Simulation summary

The point defect In_Ga in tetragonal MgGa2SiN4 (I-42m, #121) (1 in 10) was studied in MS0 (remark: doubtful: it includes the strain energy of another functional's geometry), where its substitution energy E_sub equals 1.52 eV.
Within PBEsol, the point defect H_i× in trigonal BaAlP2O8 (P-3m1, #164) (36-atom cell, from the pure elements) is found to have a formation enthalpy of -1.50 eV.
Within r2SCAN, a neutral Ga vacancy (site 5 of 6) in In2Ga6AsSb7 (Cm) (48-atom cell) (remark: doubtful: the moment doesn't fit the electron count, so bands are partly filled on this k-mesh) is found to have a cell spin magnetic moment of 0.778 μB and a maximum atom-resolved spin moment of 0.128 μB.
hexagonal TiHfZr7 (P-6m2, #187) was studied in OFR2, where its atomic volume equals 21.7 Å³/atom.
Nb substituting for Sc (next to 8 Sc and 4 Zr) in MgSc4Zr (P4/mmm) (1 in 16) was studied in HSE06, where its D(E) averaged from about 0.4 eV below to about 0.4 eV above E_F equals 0.932 states/eV per atom.
Within HSE06, Rb2Li2PbO4 (C2/m) is found to have a theoretical band gap of 3.00 eV.
Within LDA, tetragonal MgMnSi (P4/nmm, #129) (remark: doubtful: it includes the strain energy of another functional's geometry) is found to have an E_f of -0.24 eV atom⁻¹.
Within r2SCAN+rVV10, the (11-20) surface of MnNiF6 (R-3) (9.9 Å film) (remark: doubtful: it includes the strain energy of another functional's geometry) is found to have an E_surf of 1.29 J m-2.
Within r2SCAN+rVV10, a neutral Sr vacancy in SrLa2HfO6 (R3) (40-atom cell) is found to have a cell spin magnetic moment of 2 μB and a maximum atom-resolved spin moment of 0.298 μB.
A (001)-oriented film of Sc2TaNbGe2 (about 15 Å thick) was studied in PBEsol, where its a-axis length equals 3.882 Å, its average nearest-neighbour interatomic distance equals 2.766 Å and its thickness between the outermost atoms equals 12.28 Å.
The (110) surface of Rh8Cu (I4/mmm) (5.6 Å film) was studied in r2SCAN, where its E_surf equals 2.44 J m-2.
Within SevenNet-0 (machine-learned potential), the point defect Va_Fe× in tetragonal FeCu4S4 (I-42m, #121) (36-atom cell, from the pure elements) is found to have a formation enthalpy of 1.06 eV.
The point defect Bi_Se (site 1 of 3) in hexagonal La3CuSnSe7 (P63, #173) (1 in 14) was studied in r2SCAN, where its a-axis length equals 10.90 Å, its unit-cell edge length c equals 6.426 Å, its mean nearest-neighbor distance d_NN of the dopant site equals 2.715 Å and its ΔV/V (per-atom volumes) equals 3.165 %.
tetragonal chromium nitride (CrN) (I4/m, #87) was studied in rMS-RPBEl, where its theoretical band gap equals 0.00 eV.
The point defect S_As (site 4 of 5) in orthorhombic ordered In0.75Ga0.25As (Amm2, #38) (1 in 16) was studied in MACE-MPA-0 (machine-learned potential), where its substitution energy E_sub equals -0.32 eV.
monoclinic Y3Sc2GaSe6 (Cm, #8) was studied in r2SCAN, where its mean bond length at the Sc site for 6-fold coordination equals 2.760 Å and its mean bond length at the Ga site for 6-fold coordination equals 2.860 Å.
Within SevenNet-l3i5 (machine-learned potential), tetragonal Hf4NbN5 (I4/m, #87) is found to have a C44 of 79.83 GPa, a Poisson's ratio (Hill) of 0.333, a longitudinal acoustic velocity (polycrystalline average) of 5.776 km s⁻¹, a v_t (polycrystal) of 2.892 km s⁻¹ and a Debye temperature (elastic) of 427.3 K.
Within LDA, a (110)-oriented cubic TiAuZn2 surface (F-43m, #216) (4.4 Å film) is found to have a D(E) averaged from about 0.2 eV below to about 0.2 eV above E_F of 0.955 states/eV per atom.
Within PET-OMat-S (machine-learned potential), tetragonal ordered Ta5Ge2.5Si0.5 (I422, #97) is found to have a Hill-averaged shear modulus G_H of 119.0 GPa, a Hill Young's modulus E_H of 297.7 GPa, a C11 of 380.5 GPa, a C12 of 102.3 GPa, a C13 of 125.8 GPa and a C33 of 326.3 GPa.
The point defect Te_Se (site 2 of 2) in trigonal ordered HgS0.75Se0.25 (P3m1, #156) (1 in 6) was studied in r2SCAN, where its theoretical E_LUMO − E_HOMO equals 0.000 eV.
Within r2SCAN, the point defect La_Sr in tetragonal SrMg2InSn (I4mm, #107) (1 in 9) is found to have a substitution energy E_sub of -0.09 eV.
Experimentally, undoped GdSF (P4/nmm) has a band gap of 2.53 eV (optical absorption edge). Within DD-r2SCANH, the point defect Va_F× in tetragonal gadolinium fluorosulfide (GdSF) (P4/nmm, #129) (24-atom cell) (remark: doubtful: the run may have ended in a false, metastable or unconverged electronic or spin state) is found to have a theoretical largest eigenvalue gap in the neighborhood of the Fermi level of 1.509 eV, a theoretical E_LUMO − E_HOMO of 0.000 eV and a cell spin magnetic moment of 55.75 μB.
Within PBEsol, the point defect Cl_Se in cubic Y4AsSe3 (Pm-3m, #221) (1 in 12) is found to have a D(E) averaged from about 0.4 eV below to about 0.4 eV above E_F of 0.456 states/eV per atom.
a (110)-oriented tetragonal AgAl3 surface (P4/nmm, #129) (8.1 Å film) was studied in optB86b-vdW (remark: doubtful: it includes the strain energy of another functional's geometry), where its E_surf equals 1.10 J m-2.
The point defect Va_Co× in rhombohedral CoTeS2 (R-3m, #166) (28-atom cell, from the pure elements) was studied in r2SCAN+rVV10, where its formation enthalpy equals 1.93 eV.
Within PBEsol, monoclinic Nb5CrCN5 (Pm, #6) (remark: not the ground state) is found to have a D(E) averaged from about 0.4 eV below to about 0.4 eV above E_F of 0.437 states/eV per atom, a spin polarisation near the Fermi level of 7.49 % and a maximum atom-resolved spin moment of 2.444 μB.
The point defect Hg_Li in monoclinic Na2Li2RuO4 (C2/m, #12) (1 in 6) was studied in r2SCAN (remark: not the ground state; doubtful: a label or description may not fit the structure that was computed), where its average of the 4 shortest interatomic distances from the doping site equals 2.615 Å.
a (010)-oriented monoclinic Rb4Au2O surface (C2/m, #12) (6.5 Å film) was studied in r2SCAN, where its VBM depth below vacuum equals 2.95 eV.
Within rVV10, triclinic TaSnS2Se2 (P-1, #2) is found to have a D(E) averaged from about 0.4 eV below to about 0.4 eV above E_F of 0.346 states/eV per atom.
Within LDA, the point defect Pb_In (next to 2 As and 2 P) in triclinic In2Ga5P6As (P1, #1) (1 in 4) is found to have a theoretical largest eigenvalue gap in the neighborhood of the Fermi level of 0.372 eV and a theoretical E_LUMO − E_HOMO of 0.000 eV.
orthorhombic CrFeIr6 (Pmma, #51) was studied in r2SCAN (remark: not the ground state), where its D(E) averaged from about 0.4 eV below to about 0.4 eV above E_F equals 0.799 states/eV per atom, its spin polarisation near the Fermi level equals 34.88 % and its maximum atom-resolved spin moment equals 3.241 μB.
Within LDA, the point defect Va_Cu× (site 2 of 2) in hexagonal NbCu2 (P63/mmc, #194) (36-atom cell) is found to have a D(E) averaged from about 0.4 eV below to about 0.4 eV above E_F of 1.124 states/eV per atom.